First-principles data

## tetragonal Cs$_2$TeF$_4$Cl$_2$ (space group #139)
optB88-vdW results
remark: without LO-TO splitting
highest optical phonon frequency at Γ: 470 cm^-1

## BaLaNi2Bi2 (space group P-3m1)
r2SCAN results
formation energy per atom: -0.6 eV per atom

## tetragonal Mo$_8$W (space group #139), (100)-plane biaxial strain: +3.6%
r2SCAN results
lowest optical-branch frequency at the BZ center (negative for an imaginary mode): 109.2 cm^-1

## trigonal yttrium oxyselenide (space group #164)
r²SCAN+rVV10 results
formation energy per atom: -3.5 eV per atom

## cubic potassium hexafluorotantalate (space group #225)
PET-MAD-S 1.6+D3(BJ) (machine-learned potential) results
cell volume per atom: 23 A^3/atom

## rhombohedral In$_5$B$_2$AsSb$_6$ (space group #160)
r2SCAN results
cell volume per atom: 29 A^3/atom

## tetragonal Al$_2$InP$_3$ (space group #119), under an applied pressure of 8 GPa
r2SCAN results
remark: without LO-TO splitting
highest optical phonon frequency at Γ: 478 cm^-1

## tetragonal Zn$_2$AuTi (space group #123)
SevenNet-0 (machine-learned potential) results
formation energy per atom: -0.3 eV per atom

## hexagonal NiPtCo$_4$ (space group #191)
BLYP results
N(E) within ~0.2 eV of E$_F$: 1.181 states/eV per atom
spin polarisation in the vicinity of the Fermi level: -78.03 %
maximum spin magnetic moment on a single atom: 1.741 μB

## cubic Au$_3$PdN (space group #221)
LDA results
cell volume per atom: 15 A^3/atom

## trigonal ordered Cd$_{0.5}$Hg$_{0.25}$Zn$_{0.25}$S (space group #156)
PET-MAD-S 1.6+D3(BJ) (machine-learned potential) results
Hill shear modulus: 16.56 GPa
Young's modulus E in the Hill approximation: 45.72 GPa
elastic stiffness c11: 83.22 GPa
elastic stiffness c12: 52.98 GPa
elastic stiffness c13: 48.56 GPa
elastic stiffness c33: 108.8 GPa

## tetragonal InAu$_5$F$_8$ (space group #82), at the lattice parameters of Ag$_5$InF$_8$
r2SCAN results
remark: without LO-TO splitting
highest optical phonon frequency at Γ: 509 cm^-1

## rhombohedral Ni$_3$PtO$_6$ (space group #146)
r2SCAN results
formation energy per atom: -1.0 eV per atom

## K2PdO2 (space group Immm)
DD-PBE0 results
computed E$_{gap}$: 4.0 eV

## monoclinic AuKCsSb (space group #11)
HSE06 results
computed E$_{gap}$: 1.2 eV

## Mo2CoB2 (space group Immm), +1% biaxial strain in the (001) plane, other dimensions held
PET-OMAD-S (machine-learned potential) results
strain energy: 4.087 meV/atom
mean in-plane normal stress in the tension-positive convention: 6.425 GPa

## half-Heusler IrNbGe
HSE06 results
computed minimum direct energy gap: 1.956 eV
directional harmonic mean hole mass ⟨1/m$_h$*⟩⁻¹: 0.614 m0

## rhombohedral potassium niobate (space group #148)
PBEsol results
formation energy per atom: -2.6 eV per atom
measured: KNbO3 (orthorhombic perovskite, Amm2): formation enthalpy -1336 kJ/mol, or -2.769 eV/atom (powder, 298 K, oxide melt solution calorimetry with thermochemical cycle)

## anti-CdI2-type dititanium oxide, uniaxially strained by +1% along [1$\bar{1}$00]
HISS results
lowest optical-branch frequency at the BZ center (negative for an imaginary mode): 193.3 cm^-1

## AgAu4Sn (space group F-43m)
r2SCAN results
N(E) within ~0.4 eV of E$_F$: 0.445 states/eV per atom
frequency of the highest optical mode at Γ in the computed cell: 215.8 cm^-1

## orthorhombic In$_5$As$_2$PSO$_2$ (space group #25)
r²SCAN+rVV10 results
remark: doubtful: the cell and its end members may not have kept one structure
energy relative to the composition-weighted average of In$_5$As$_3$SO$_2$ and In$_5$P$_3$SO$_2$ in their Pmm2 forms: 2.644 meV/atom

## hexagonal Ag$_5$Se (space group #189)
MS2 results
remark: doubtful: it includes the strain energy of another functional's geometry
formation energy per atom: 0.0 eV per atom

## SrMgC2O6 (space group R-3)
r2SCAN results
conduction-band effective mass: 1.43 m0

## trigonal TiW$_5$N$_6$ (space group #156)
HSE06 results
N(E) within ~0.4 eV of E$_F$: 0.434 states/eV per atom

## tetragonal Bi$_2$Mg$_2$Sr (space group #139)
GW (G0W0@r²SCAN) results
computed E$_{gap}$: 0.6 eV

## rhombohedral ordered Cs$_{0.5}$Rb$_{0.5}$H (space group #160)
PBEsol+D4 results
remark: without LO-TO splitting
highest optical phonon frequency at Γ: 754 cm^-1

## monoclinic NiCoFe$_4$ (space group #10)
PBEsol results
theoretical density: 8.518 g/cm³
avg. NN distance r$_{NN}$: 2.429 Å
mean interatomic distance between cobalt and its 8 nearest neighbouring atoms: 2.435 Å
mean interatomic distance between nickel and its 8 nearest neighbouring atoms: 2.435 Å

## Sc4GaN5 (space group I4/m)
PBEsol results
elastic stiffness c13: 121.5 GPa
elastic stiffness c33: 388.7 GPa
elastic stiffness c44: 161.2 GPa
Poisson's ratio (Voigt–Reuss–Hill average): 0.225
polycrystalline longitudinal sound velocity: 9.060 km/s
shear sound speed (polycrystalline): 5.395 km/s

## tetragonal InTaTi$_2$ (space group #123)
PBEsol results
N(E) within ~0.2 eV of E$_F$: 0.980 states/eV per atom
Fermi velocity averaged over the Fermi surface: 3.276 10⁵ m/s
Hill shear modulus: 58.38 GPa
Young's modulus E in the Hill approximation: 151.9 GPa
elastic stiffness c11: 177.8 GPa
elastic stiffness c12: 121.4 GPa

## orthorhombic Ga$_2$In$_2$N$_3$Sb (space group #38)
r²SCAN+SOC results
cell volume per atom: 17 A^3/atom

## tetragonal Sn$_2$BaGe$_2$ (space group #139)
LDA results
N(E) within ~0.2 eV of E$_F$: 0.363 states/eV per atom

## rhombohedral Zn$_3$AuCa$_2$ (space group #166)
HSE06 results
compression modulus: 55 GPa